Calculated properties

According to DFT (r2SCAN), Hf3MnCo2 (P-3m1) has a magnetic moment of 0.23 Bohr magnetons per atom.
According to WC, Sc2MnNi3 (Cmmm) (+1.6% uniaxial strain along [001]) has a magnetic moment of 0.65 Bohr magnetons per atom.
According to PBEsol+SOC, monoclinic Pd3Co2In2 intermetallic (No. 12) (-3% equibiaxial strain in (100)) has a magnetic moment of 0.43 Bohr magnetons per atom.
According to DFT (LDA), triclinic gallium vanadium selenide (GaVSe4) (No. 2) has a magnetic moment of 0.00 Bohr magnetons per atom.
According to DFT-PBEsol, fcc Fe (Fm-3m) has a magnetic moment of 0.39 Bohr magnetons per atom. Experimentally, Fe (fcc, Fm-3m) has a saturation moment per atom of 2.5 μB (film, metastable fcc, epitaxial, high-spin, lattice constant 3.65 A).
According to hybrid DFT (HSE06), tetragonal FeNi2Ga intermetallic (No. 123) (external pressure of 5 GPa) has a magnetic moment of 0.99 Bohr magnetons per atom. Experimentally, FeNi2Ga (orthorhombic martensite) at ambient pressure has a saturation moment per atom of 0.792 μB (5 K).
According to DFT-PBEsol, orthorhombic tantalum manganese boride (TaMn2B4) (No. 71) has a magnetic moment of 0.53 Bohr magnetons per atom.
According to DFT (r2SCAN), rhombohedral Nb6Fe7 intermetallic (No. 166) (external pressure of 8 GPa) has a magnetic moment of 0.85 Bohr magnetons per atom.
At the PBEsol+U level, rhombohedral scandium chromium aluminum oxide (ScCr2AlO6) (No. 146) ([0001] axis strained uniaxially by +1.6%) shows a magnetic moment of 0.60 Bohr magnetons per atom.
According to DFT-PBEsol, CrPd2 (Cmcm) (remark: not the ground state) has a magnetic moment of 0.97 Bohr magnetons per atom.
According to vdW-DF-cx, monoclinic vanadium titanium niobium sulfide (VTiNbS6) (No. 8) ([010] axis strained uniaxially by -2.25%) has a magnetic moment of 0.18 Bohr magnetons per atom.
At the r²SCAN-L level, monoclinic zirconium vanadium oxide (ZrV2O6) (No. 8) (uud spin arrangement) shows a magnetic moment of 0.08 Bohr magnetons per atom.
At the PBEsol+SOC level, rhombohedral vanadium platinum sulfide (VPt2S6) (No. 148) (alternating spin-up and spin-down (10-11) planes) shows a magnetic moment of 0.00 Bohr magnetons per atom.
According to PBEsol+SOC, rhombohedral BFO (-2% equibiaxial strain in (11-20)) has a magnetic moment of 0.00 Bohr magnetons per atom. In the lab, BiFeO3 (perovskite) shows a saturation moment per atom of 0.01 μB (in a saturating field, 5 K, weak ferromagnetism of canted antiferromagnet, epitaxial film, SQUID magnetometry).
At the DFT (r2SCAN) level, tetragonal Nb3Fe2Ni intermetallic (No. 139) (remark: doubtful) shows a magnetic moment of 0.25 Bohr magnetons per atom.
At the DFT-PBEsol level, orthorhombic Fe2Pd6Au intermetallic (No. 69) (alternating spin-up and spin-down (010) planes) shows a magnetic moment of 0.00 Bohr magnetons per atom.
According to hybrid DFT (HSE06), TiVMo2O6 (R3) (+2% uniaxial strain along [0001], other dimensions held) (remark: doubtful) has a magnetic moment of 0.10 Bohr magnetons per atom.
According to DFT (r2SCAN), trigonal strontium magnesium iron oxide (Sr3MgFe2O9) (No. 164) (-4.5% equibiaxial strain in (0001), other strain components zero) has a magnetic moment of 0.00 Bohr magnetons per atom.
According to DFT-PBEsol, orthorhombic CrIn2Se2S2 (No. 74) (alternating spin-up and spin-down (110) planes) has a magnetic moment of 0.00 Bohr magnetons per atom.
At the optB88-vdW level, tetragonal MnZn intermetallic (No. 123) (remark: doubtful) shows a magnetic moment of 1.39 Bohr magnetons per atom.
At the DFT-PBEsol level, L10 FeNi (+2.4% strain along the [001] axis, no transverse cell relaxation) shows a magnetic moment of 1.60 Bohr magnetons per atom. When unstrained Fe0.5Ni0.5 (alloy, Fm-3m) is measured, the saturation moment per atom is 1.65 μB (magnetisation).
At the DFT-PBEsol level, tetragonal Sc5Mn4Pd intermetallic (No. 123) shows a magnetic moment of 0.68 Bohr magnetons per atom.
According to TM, rhombohedral samarium tantalum oxide (Sm6TaO12) (No. 148) has a magnetic moment of 1.53 Bohr magnetons per atom.
According to DFT (r2SCAN), VMnFeIn (F-43m) (on the lattice of VMnFeAl) (remark: doubtful) has a magnetic moment of 1.03 Bohr magnetons per atom.
According to DFT (r2SCAN), monoclinic MnPd2Co3 intermetallic (No. 12) (remark: doubtful: two programs disagree under PBEsol) has a magnetic moment of 1.74 Bohr magnetons per atom.
According to DFT (LDA), monoclinic manganese ruthenium bromide (MnRuBr6) (No. 12) (-2.4% equibiaxial strain in (010), other strain components zero) has a magnetic moment of 0.71 Bohr magnetons per atom.
According to WC, Ca2CrSbO6 (C2/m) (spins 120° spiral) has a magnetic moment of 0.00 Bohr magnetons per atom. In the lab, Ca2CrSbO6 (P21/c) shows a saturation moment per atom of 0.235 μB (polycrystal, 2 K, magnetization).
At the DFT (r2SCAN) level, tetragonal MnFe2PdCo2 intermetallic (No. 99) shows a magnetic moment of 2.33 Bohr magnetons per atom.
At the PBEsol+SOC level, trigonal lead manganese oxide (Pb2MnO3) (No. 164) shows a magnetic moment of 0.67 Bohr magnetons per atom.
At the AM05+U level, infinite-layer YNiO2 (remark: doubtful) shows a magnetic moment of 0.00 Bohr magnetons per atom.
At the optB86b-vdW level, tetragonal NpGa3 intermetallic (No. 123) ([110] axis strained uniaxially by +0.75%) (remark: not the ground state) shows a magnetic moment of 0.00 Bohr magnetons per atom.
At the DFT-PBEsol level, monoclinic Mg2Mn2S3Te (No. 8) (120° magnetic spiral) shows a magnetic moment of 0.00 Bohr magnetons per atom.